{"compound": "Cs2Zn2SnTe4", "space_group": "C2/m", "method": "HSE", "remark": "doubtful", "mean electron effective mass [m_e]": 0.36}
{"compound": "BeCdSe2", "space_group": "Pmn21", "method": "r²SCAN", "volume [Å³/atom]": 22}
{"compound": "ZrNbS3Te", "space_group": "P3m1", "method": "HSE", "computed band gap [eV]": 0.0}
{"compound": "Na2ThSnS4", "space_group": "P2/m", "method": "GGA-PBEsol", "static dielectric constant": 24}
{"compound": "HfZrZnIn", "space_group": "I4/mmm", "system": "at p = 15 GPa", "method": "r2SCAN+D3(BJ)-ATM", "volume [Å³/atom]": 18}
{"compound": "LiCdPTe4", "space_group": "I-4", "method": "WC", "formation energy [eV/atom]": -0.2}
{"compound": "Bi4Sb2S3", "space_group": "P-3m1", "system": "+2.25% biaxial strain in the (0001) plane, other dimensions held", "method": "HSE06+D3", "mean distance to the nearest neighbour [Å]": 2.908, "shortest distance from S to its first shell of neighbours [Å]": 2.762, "longest distance from S to its first shell of neighbours [Å]": 3.034}
{"compound": "ordered CdS0.5Se0.25Te0.25", "space_group": "I-42m", "method": "SevenNet-l3i5 (machine-learned potential)", "volume [Å³/atom]": 29}
{"compound": "GaTe", "space_group": "R-3m", "system": "+0.75% uniaxial strain along [11-20]", "measured": "unstrained GaTe (monoclinic, C2/m): density 5.44 g/cm³", "method": "r2SCAN+D3(BJ)", "lattice constant c [Å]": 25.25, "density [g/cm³]": 5.360, "mean distance to the nearest neighbour [Å]": 2.540, "shortest distance from Te to its first shell of neighbours [Å]": 2.665, "longest distance from Te to its first shell of neighbours [Å]": 2.672, "mean transverse strain [%]": -0.186}
{"compound": "L12 Ni3Pd", "measured": "Ni0.75Pd0.25 (alloy, Fm-3m): saturation moment per atom 0.59 μB", "method": "HSE", "net magnetic moment [μB/atom]": 0.7}
{"compound": "ScLiS2", "space_group": "P3m1", "method": "r²SCAN", "volume [Å³/atom]": 20}
{"compound": "InGaAlBAs3N", "space_group": "P1", "method": "PET-MAD-S 1.6 (machine-learned potential)", "volume [Å³/atom]": 18}